Calculated properties

Q: What does PBE0 give for orthorhombic InYBa2Te5 [Cmc2_1, no. 36]?
A: The a is 4.550 Å, the cell parameter along the b axis is 20.423 Å and the lattice constant c is 14.296 Å.
As measured, it has a = 4.514, b = 20.087, c = 14.093 Å (153 K, diffraction, on the paper's own axes).